We ran MACE-MPA-0 (machine-learned potential) on Ga3AlCdMgO8 [R3m, rhombohedral] and found that its elastic constant C44 is 58.04 GPa, its Poisson's ratio (Hill average) is 0.319, its longitudinal speed of sound in a polycrystal is 6.784 km/s, its transverse speed of sound in a polycrystal is 3.500 km/s and its elastic Debye temperature is 523.3 K. We ran MACE-MPA-0 (machine-learned potential) on LaSc2S4Br [P4/mmm] and found that its elastic constant C44 is 7.32 GPa, its Poisson's ratio (Hill average) is 0.367, its longitudinal speed of sound in a polycrystal is 4.962 km/s, its transverse speed of sound in a polycrystal is 2.272 km/s and its elastic Debye temperature is 245.1 K. As measured, Pd (Fm-3m) has a C44 of 71.7 GPa (at room temperature, on a single crystal), a Poisson's ratio of 0.393 (polycrystal, 291 K, cast), a longitudinal speed of sound of 4.68 km/s (polycrystal), a transverse speed of sound of 1900 m/s (fcc) and a Debye temperature of 274 K (fcc). We ran DFT (r2SCAN) on Pd and found that its elastic constant C44 is 65.77 GPa, its Poisson's ratio (Hill average) is 0.393, its longitudinal speed of sound in a polycrystal is 4.538 km/s, its transverse speed of sound in a polycrystal is 1.908 km/s and its elastic Debye temperature is 261.0 K. When TaAs [I4_1md, tetragonal] is calculated with PET-OMat-S (machine-learned potential), the elastic constant C44 is 98.72 GPa, the Poisson's ratio (Hill average) is 0.272, the longitudinal speed of sound in a polycrystal is 4.994 km/s, the transverse speed of sound in a polycrystal is 2.795 km/s and the elastic Debye temperature is 355.8 K. We ran PET-OMAD-S (machine-learned potential) on ZnMgGe2O6 [R3, rhombohedral] and found that its elastic constant C44 is 54.95 GPa. We ran SevenNet-l3i5 (machine-learned potential) on In3GaN4 [P3m1] and found that its elastic constant C44 is 48.77 GPa, its Poisson's ratio (Hill average) is 0.317, its Vickers hardness (empirical estimate) is 8.376 GPa, its longitudinal speed of sound in a polycrystal is 5.646 km/s, its transverse speed of sound in a polycrystal is 2.921 km/s and its elastic Debye temperature is 394.6 K. We ran MACE-MPA-0 (machine-learned potential) on Al2CuCo [P4/mmm, tetragonal] and found that its elastic constant C44 is 105.6 GPa, its Poisson's ratio (Hill average) is 0.307, its longitudinal speed of sound in a polycrystal is 6.558 km/s, its transverse speed of sound in a polycrystal is 3.462 km/s and its elastic Debye temperature is 499.4 K. We ran DFT (PBE) on AlYN2 [P4/mmm, tetragonal] (with the lattice vectors of YScN2) and found that its elastic constant C44 is 130.3 GPa. When CaAl2Si2-type Cd2BaAs2 is calculated with DFT (PBE), the elastic constant C44 is 22.70 GPa. When Au2PtAg [P-6m2, hexagonal] is calculated with MACE-MPA-0 (machine-learned potential), the elastic constant C44 is 23.04 GPa, the Poisson's ratio (Hill average) is 0.388, the longitudinal speed of sound in a polycrystal is 3.283 km/s, the transverse speed of sound in a polycrystal is 1.404 km/s and the elastic Debye temperature is 182.6 K. We ran GFN1-xTB (tight binding) on Al3Ga3As5Sb [P3m1, trigonal] and found that its elastic constant C44 is 22.51 GPa, its Poisson's ratio (Hill average) is 0.330, its Vickers hardness (empirical estimate) is 3.519 GPa, its longitudinal speed of sound in a polycrystal is 4.465 km/s, its transverse speed of sound in a polycrystal is 2.250 km/s and its elastic Debye temperature is 261.7 K. When Al2CS [R3m, rhombohedral] is calculated with PET-MAD-S 1.6 (machine-learned potential), the elastic constant C44 is 50.72 GPa, the Poisson's ratio (Hill average) is 0.219, the longitudinal speed of sound in a polycrystal is 8.431 km/s, the transverse speed of sound in a polycrystal is 5.057 km/s and the elastic Debye temperature is 670.2 K. When Ga4Sb3Bi [P-4m2, tetragonal] is calculated with DFT (PBE), the elastic constant C44 is 28.39 GPa. When CuCl2 [P4/mmm, tetragonal] is calculated with GFN1-xTB (tight binding), the elastic constant C44 is -2.91 GPa. We ran PET-OMAD-S (machine-learned potential) on Hf3Si3N8 [P31c, trigonal] and found that its elastic constant C44 is 34.04 GPa, its Poisson's ratio (Hill average) is 0.390, its longitudinal speed of sound in a polycrystal is 5.699 km/s, its transverse speed of sound in a polycrystal is 2.417 km/s and its elastic Debye temperature is 343.6 K. We ran SevenNet-l3i5+D3(BJ) (machine-learned potential) on NaLiS2 [P63/mmc] and found that its elastic constant C44 is 0.41 GPa. We ran PET-OMat-S (machine-learned potential) on Cu7Ag2Cd3 [P-4m2, tetragonal] and found that its elastic constant C44 is 45.19 GPa. We ran PET-OMAD-S (machine-learned potential) on Zr4NbN5 [R-3m] and found that its elastic constant C44 is 183.8 GPa, its Poisson's ratio (Hill average) is 0.275, its longitudinal speed of sound in a polycrystal is 7.518 km/s, its transverse speed of sound in a polycrystal is 4.186 km/s and its elastic Debye temperature is 614.6 K. When SnCuAuAg [P3m1, trigonal] is calculated with PET-MAD-S 1.6 (machine-learned potential), the elastic constant C44 is 3.86 GPa, the Poisson's ratio (Hill average) is 0.482, the longitudinal speed of sound in a polycrystal is 3.008 km/s, the transverse speed of sound in a polycrystal is 0.557 km/s and the elastic Debye temperature is 72.30 K. When GaIn5As5Sb [P3m1, trigonal] is calculated with PET-MAD-S 1.6 (machine-learned potential), the elastic constant C44 is 22.39 GPa, the Poisson's ratio (Hill average) is 0.293, the Vickers hardness (empirical estimate) is 3.932 GPa, the longitudinal speed of sound in a polycrystal is 4.008 km/s, the transverse speed of sound in a polycrystal is 2.170 km/s and the elastic Debye temperature is 235.9 K. Measurements on PbCsBr3 (Pm-3m) find a C44 of 2.45 GPa (at 420 K, by inelastic neutron scattering, on a single crystal). We ran DFT (PBE) on cubic PbCsBr3 (pressure: 2 GPa) and found that its elastic constant C44 is 4.23 GPa, its Poisson's ratio (Hill average) is 0.342, its longitudinal speed of sound in a polycrystal is 2.877 km/s, its transverse speed of sound in a polycrystal is 1.411 km/s and its elastic Debye temperature is 138.6 K. We ran SevenNet-0+D3(BJ) (machine-learned potential) on AlGaSc2O6 [R3, rhombohedral] and found that its elastic constant C44 is 82.03 GPa, its Poisson's ratio (Hill average) is 0.307, its longitudinal speed of sound in a polycrystal is 8.070 km/s, its transverse speed of sound in a polycrystal is 4.257 km/s and its elastic Debye temperature is 650.8 K. As measured, Li (P63/mmc) has a Debye temperature of 355 K (hcp, calorimetric, low-temperature limit). As measured, Li (Im-3m) has a Poisson's ratio of 0.362. As measured, Li (phase not stated) has a longitudinal speed of sound of 6030 m/s (83 K). As measured, Li (β (bcc, A2), Im-3m) has a transverse speed of sound of 2820 m/s, or 2.82 km/s. When hcp Li is calculated with PET-MAD-S 1.6 (machine-learned potential), the elastic constant C44 is 4.33 GPa, the Poisson's ratio (Hill average) is 0.314, the longitudinal speed of sound in a polycrystal is 6.198 km/s, the transverse speed of sound in a polycrystal is 3.229 km/s and the elastic Debye temperature is 389.1 K. When Nb2SrPbO6 [P4/mmm, tetragonal] is calculated with SevenNet-0 (machine-learned potential), the elastic constant C44 is 36.81 GPa, the Poisson's ratio (Hill average) is 0.343, the longitudinal speed of sound in a polycrystal is 5.961 km/s, the transverse speed of sound in a polycrystal is 2.911 km/s and the elastic Debye temperature is 406.7 K.